First-principles data

compound; space group; system; measured; functional; remark; result
Zr3GaN; Cmcm; -; -; HSE06; -; calculated band gap 0.00 eV
Y4N2Te3; Pnnm; -; -; r2SCANh; -; formation energy -1.78 eV/atom
Ba2PdGaSiP; Pmm2; -; -; r2SCAN+rVV10; -; magnetic moment 0.00 μB/atom
BaSr2Fe2O6; I4/mmm; O self-interstitial (O_i); -; r2SCAN+U; -; "binding energy of one added O atom 0.83 eV; volume that one added O atom takes up -2.8 Å³; change of the cell's net moment with one O atom added 0.00 μB; size of the change of volume on adding one O atom 2.8 Å³"
wurtzite indium antimonide; -; -; InSb (zinc blende, F-43m): band gap 0.24 eV; r2SCAN+rVV10; -; calculated band gap 0.11 eV
Rb4AsCl3(20-1) surface; P21; -; -; r2SCAN+rVV10; -; surface energy 0.20 J/m2
X1-LSO; -; -; Lu2SiO5 (C2/c): optical gap 6.6 eV (8 K); HSE06; -; calculated least direct gap 6.67 eV
AlTcSi23O47; P1; -; -; r2SCAN; -; "density 2.71 g/cm³; energy above competing phases 92 meV/atom; cohesive energy 6.37 eV/atom"
NbMn2Co4Bi4; P4/mmm; -; -; r2SCAN; -; "largest atomic moment 4.06 μB; magnetisation 0.60 T; size of the spin polarisation at Fermi level 25 %; lead of parallel spins over the best other order 16 meV per magnetic atom"
Cs2Cu2TiSnO6; P21/m; -; -; r2SCAN+rVV10; -; volume 18.8 Å³/atom
Pd30Zn4As(100) surface; Amm2; -; -; PET-MAD, on structures that it relaxed and DFT didn't; on the first side of (100); barrier to splitting gaseous H2 by a learned potential, which relaxed the structures 0.00 eV
Ta3Ni2Si; Fd-3m; -; -; r2SCAN; -; "root-mean-square Fermi velocity 1.42 10⁵ m/s; plasma frequency along a 1.55 eV; plasma frequency along b 1.55 eV; plasma frequency along c 1.55 eV"
FeCo2Ni; F-43m; -; -; r2SCAN; -; "density 8.64 g/cm³; energy above competing phases 133 meV/atom; cohesive energy 4.68 eV/atom; states at Fermi level 1.45 per eV per atom"
Cs2SrSb4O12; R-3; -; -; r2SCAN+rVV10; -; "shear modulus 31 GPa; Young's modulus 78 GPa"
LaThB4C2; R-3m; -; -; r2SCAN; -; "density 7.19 g/cm³; energy above competing phases 11 meV/atom; states at Fermi level 0.20 per eV per atom"
Hf6ON2(11-21) surface; P-31m; -; -; r2SCAN; -; work function 3.85 eV
Li5Mo7N12; C2/m; neutral vacancy on the N sublattice (VN), N-rich growth conditions; -; r2SCAN; -; formation energy 0.81 eV
MgBe7Si8N16; P1; -; -; a calculation of effective masses (r2SCAN on HSE06's structure, without spin-orbit coupling); -; "distance from the electrons' edge to the other spin's 0.00 eV; electrons' distance to the next band at their edge 0.56 eV; holes' least distance to the next band, among the states near their edge 0.09 eV; hole mass in the lightest direction 0.96 mₑ; hole mass in the heaviest direction 34.09 mₑ; distance from the holes' edge to the other spin's 0.00 eV"
Ni2Ga2Si; P3m1; -; -; revTPSS; -; magnetic moment 0.00 μB/atom
MnSi2; I4/mmm; (110) surface; -; PBEsol; -; surface energy 1.25 J/m2
calcium oxide (CaO); P63/mmc; (10-10) facet; CaO (Fm-3m): mean surface energy 1.37 J/m² (powder, 296 K, surface enthalpy from heat of solution, heat of dissolution); r2SCAN; -; surface energy 1.13 J/m2
YAg5Te4; P-1; -; -; r2SCAN+rVV10; -; "density 7.18 g/cm³; energy above competing phases 20 meV/atom; cohesive energy 3.46 eV/atom"
Sr7CrTa4V4O24; P2/c; -; -; r2SCAN+U; the magnetic order is undecided; magnetic moment 0.05 μB/atom
RbNaLiTlF6; C2/c; -; -; HSE06; -; "calculated least direct gap 5.61 eV; calculated band gap with spin-orbit coupling 5.59 eV"
Y14H3O14F11; R3; site: Y1; -; PBEsol ΔSCF, scaled to measurement; -; estimated energy of Ce³⁺'s lowest 4f-5d absorption 2.86 eV
CaAlCrO4; Pnma; -; -; r2SCAN; -; energy above competing phases 19 meV/atom
MoRe2Al(331) surface; Fm-3m; -; -; r2SCAN; -; surface energy 2.99 J/m2
BiSbSe2S; C2/m; -; -; r2SCAN+D4; -; bulk modulus 26 GPa
KBiTiO4; P21/c; -; -; r2SCAN+rVV10; -; magnetic moment 0.00 μB/atom
Rb3VTeSe3; Pnma; -; -; r2SCAN+rVV10; -; formation energy -1.19 eV/atom
CmHf6TaO16; P1; -; -; r2SCAN; -; "density 10.10 g/cm³; energy above competing phases 43 meV/atom; cohesive energy 7.64 eV/atom"
Na23AuSi12O36; P1; -; -; HSE06; -; "calculated band gap with spin-orbit coupling 5.01 eV; density 2.89 g/cm³; energy above competing phases 18 meV/atom"